{"formula": "ordered ZnSn0.5Ge0.5O3", "sg": "R3", "xc": "HSE06@PBE", "calculated min. direct gap [eV]": 2.916}
{"formula": "BN", "sg": "P-6m2", "case": "ε_biax = +1.5% in the (0001) plane", "xc": "GLLB-SC", "remark": "doubtful: the k-points may have missed a band edge, or a crossing of bands", "CBM effective mass [m_e]": 0.84}
{"formula": "cubic ReO3", "sg": "Pm-3m", "xc": "optB88-vdW", "lowest zone-center optical phonon frequency (negative if imaginary) [1/cm]": 364.2}
{"formula": "HfSi8Ti2V", "sg": "C222", "xc": "PBE", "density of states within about 0.4 eV of the Fermi energy [states/eV per atom]": 0.316}
{"formula": "2H-NbSe2", "case": "ε_biax = +1% in the (0001) plane", "xc": "GFN1-xTB (tight binding)", "remark": "doubtful: it relaxed to a cell whose proportions differ from the given one's by over 8%", "mean atomic volume [Å3/atom]": 18, "experiment": "unstrained NbSe2 (P63/mmc): volume 21.44 Å³/atom (diffraction)"}
{"formula": "GaInSe3", "sg": "P63/mmc", "xc": "PBE", "bulk modulus [GPa]": 54}
{"formula": "K3Nb2O9Ta", "sg": "P4mm", "xc": "PBE", "mean atomic volume [Å3/atom]": 13}
{"formula": "PdPtSi2", "sg": "Pmc21", "xc": "PBE", "density of states within about 0.4 eV of the Fermi energy [states/eV per atom]": 0.260, "energy relative to the ordered P21/m structure [meV per atom]": 12.52}
{"formula": "C6GeSi5", "sg": "P3m1", "xc": "SCAN", "CBM effective mass [m_e]": 0.44}
{"formula": "WMo7N8", "sg": "P-6m2", "case": "-2% uniaxial strain along [1-100]", "xc": "MACE-MPA-0 (machine-learned potential)", "energy relative to the unstrained structure [meV per atom]": 6.885, "uniaxial tensile stress (negative in compression) [GPa]": -11.21}
{"formula": "AlCu2Pt", "sg": "P2/m", "xc": "PBEsol", "formation enthalpy [eV atom⁻¹]": -0.4}
{"formula": "α-MgCl2", "sg": "R-3m", "case": "+3% biaxial strain in the (0001) plane", "xc": "PBEsol+D3(BJ)", "calculated band gap [eV]": 5.1, "experiment": "unstrained MgCl2 (R-3m): band gap 9.2 eV"}
{"formula": "ordered Mg0.5Zn0.5O", "sg": "C2/m", "xc": "PBE", "calculated band gap [eV]": 2.2, "experiment": "Mg0.5Zn0.5O (alloy): band gap 4.5 eV (film)"}
{"formula": "MoO5Zr", "sg": "Pm", "xc": "PBE", "formation enthalpy [eV atom⁻¹]": -2.5}
{"formula": "NbWO5", "sg": "Amm2", "case": "-2.4% biaxial strain in the (001) plane", "xc": "PBEsol", "longest Nb–X distance (X = first-shell neighbor) [Å]": 1.979, "strain along the (001) plane normal [%]": 2.080}
{"formula": "Ge4S3Se", "sg": "R-3m", "xc": "PET-MAD-S 1.6 (machine-learned potential)", "mean atomic volume [Å3/atom]": 21}
{"formula": "BrCl2K3", "sg": "P-3m1", "case": "ε_biax = -1% in the (0001) plane", "xc": "PBE0", "calculated min. direct gap [eV]": 6.725}
{"formula": "ordered Ga0.75Al0.25As0.5Sb0.5", "sg": "Pmm2", "xc": "HSE06@PBE", "calculated band gap [eV]": 0.7}
{"formula": "Hf2Si4TaTi", "sg": "Pmmm", "xc": "PBEsol", "mean atomic volume [Å3/atom]": 16}
{"formula": "GeSi2Sr", "sg": "P4/mmm", "case": "pressurized to 0.5 GPa", "xc": "PBE+SOC", "calculated band gap [eV]": 0.0}
{"formula": "Mg2GeO2S2", "sg": "Cm", "xc": "PBEsol", "unit-cell edge length a [Å]": 11.60, "lattice constant b [Å]": 6.701, "cell length c [Å]": 5.453, "theoretical density [g/cm^3]": 3.409, "mean NN distance [Å]": 2.011, "conventional unit-cell parameter β [°]": 91.64}
{"formula": "TiO2", "sg": "P3221", "case": "-0.8% biaxial strain in the (0001) plane", "xc": "PET-OMAD-S (machine-learned potential)", "mean atomic volume [Å3/atom]": 19, "experiment": "unstrained TiO2 (P42/mnm): volume 10.39 Å³/atom (300 K, diffraction)"}
{"formula": "BaNbO6SrTi", "sg": "P4mm", "case": "ε_biax = -1.2% in the (001) plane", "xc": "SevenNet-0 (machine-learned potential)", "mean atomic volume [Å3/atom]": 13}
{"formula": "BiGe2S8Sb3", "sg": "C222", "xc": "PET-MAD-S 1.6 (machine-learned potential)", "formation enthalpy [eV atom⁻¹]": -0.2}
{"formula": "FeSi", "sg": "P63/mmc", "case": "initial structure: NiAs type", "xc": "PBE", "remark": "doubtful", "largest on-site spin moment [Bohr magnetons]": 0.598}
{"formula": "cubic CsPbCl3", "sg": "Pm-3m", "xc": "PBEsol", "directionally averaged hole effective mass (harmonic mean) [m_e]": 0.178}
{"formula": "S4VZr", "sg": "P-3m1", "xc": "r2SCAN", "total magnetic moment per atom [Bohr magnetons per atom]": 0.2}
{"formula": "CaLaAg4Ge4", "sg": "C2/m", "xc": "PET-OMAD-S (machine-learned potential)", "lowest zone-center optical phonon frequency (negative if imaginary) [1/cm]": 53.43}
{"formula": "NaO", "sg": "P63/mmc", "xc": "r2SCAN+rVV10", "remark": "doubtful: it includes the strain energy of another functional's geometry", "ΔE (vs. P-62m phase) [meV per atom]": 761.9}
{"formula": "AsO10PTa2", "sg": "Pm", "case": "pressurized to 10 GPa", "xc": "PBE", "remark": "doubtful", "density of states within about 0.4 eV of the Fermi energy [states/eV per atom]": 0.054}
{"formula": "ordered InGa0.5Al0.5O3", "sg": "P-6m2", "xc": "PBEsol", "Hill shear modulus [GPa]": 83.28, "E_VRH [GPa]": 218.2, "elastic stiffness constant C11 [GPa]": 289.3, "elastic stiffness constant C12 [GPa]": 152.5, "elastic stiffness constant C13 [GPa]": 136.0}
{"formula": "C2Nb3W", "sg": "Cm", "xc": "r2SCAN", "remark": "doubtful: it includes the strain energy of another functional's geometry", "formation enthalpy [eV atom⁻¹]": -0.5}